GGA-PBEsol gives TiWSi4 (Amm2) a volume per atom of 13.9 Å^3/atom.

GGA-PBE predicts that ordered CdS0.5Se0.5 (Pmn21) has a volume per atom of 27.9 Å^3/atom.

PBE+D3 gives ordered Mg0.5Zn0.5O (Cmmm) a volume per atom of 12.8 Å^3/atom.

GGA-PBE gives BaSrTi2O6 (BST50) (P4/mmm) (uniaxially strained by -0.75% along [001]) a volume per atom of 12.6 Å^3/atom.

GFN1-xTB (tight binding) predicts that SnSi3C2Ge2 (Pm) ((010) in-plane biaxial strain of -1.6%) has a volume per atom of 16.7 Å^3/atom.

WC gives SiO2 (silica) (C2221) (uniaxially strained by +2% along [001]) a volume per atom of 16.0 Å^3/atom. When unstrained SiO2 (C2221) is measured, the volume is 15.08 Å³/atom (diffraction).

PET-MAD-S 1.6 (machine-learned potential) gives Ga8P3As3Sb2 (Pm) a volume per atom of 23.2 Å^3/atom.

SevenNet-l3i5 (machine-learned potential) gives ordered PtGe0.5Si0.5 (Pmn21) ((010) in-plane biaxial strain of +1%) a volume per atom of 16.3 Å^3/atom.

MACE-MPA-0 (machine-learned potential) gives ScBiAl2O6 (R3) (uniaxially strained by -0.8% along [0001]) a volume per atom of 10.7 Å^3/atom.

LDA gives Ti2N2S (Cmc21) (at 8 GPa) a volume per atom of 13.5 Å^3/atom.

GGA-PBE predicts that CsCl-type iron monoaluminide ((001) in-plane biaxial strain of +2.4%) has a volume per atom of 12.1 Å^3/atom. Experiment gives unstrained FeAl (Pm-3m) a volume of 12.32 Å³/atom (diffraction).

GGA-PBEsol predicts that Ge7C (C2/m) ((001) in-plane biaxial strain of +2.25%) has a volume per atom of 20.5 Å^3/atom.

GGA-PBE gives NbC (niobium carbide) (P63/mmc) a volume per atom of 11.9 Å^3/atom. Measurements on NbC (Fm-3m) find a volume of 11.16 Å³/atom (diffraction).

EAM (force field) gives ordered W0.5Mo0.5Co3 (P-6m2) (uniaxially strained by +2% along [0001]) a volume per atom of 12.3 Å^3/atom.

MACE-MPA-0 (machine-learned potential) gives Hf3Ti2MoN6 (Pm) ((010) in-plane biaxial strain of -1.6%) a volume per atom of 10.6 Å^3/atom.

GGA-PBEsol gives ZnSi2O5 (Cmcm) a volume per atom of 9.6 Å^3/atom.

PBE+D3(BJ) predicts that GaSe (gallium selenide) (P-6m2) has a volume per atom of 24.4 Å^3/atom. Experiment gives it a volume of 24.14 Å³/atom (diffraction).

PBE+D3 gives zincblende aluminum phosphide (F-43m) a volume per atom of 20.5 Å^3/atom.

GGA-PBE predicts that Co5Ni5B2 (F-43m) has a volume per atom of 9.9 Å^3/atom.

r²SCAN predicts that Ba3HfSn2O9 (P4/mmm) ((001) in-plane biaxial strain of -1%) has a volume per atom of 14.0 Å^3/atom.

GGA-PBE predicts that Co2MoAl (Fm-3m) has a volume per atom of 12.8 Å^3/atom.

PET-OMAD-S (machine-learned potential) gives Ti4MoN5 (R-3m) (uniaxially strained by +1.5% along [0001]) a volume per atom of 9.4 Å^3/atom.

EAM (force field) predicts that TiAl (P-6m2) has a volume per atom of 17.6 Å^3/atom.

GFN1-xTB (tight binding) gives Sn2Ge3Si3 (P3m1) a volume per atom of 25.1 Å^3/atom.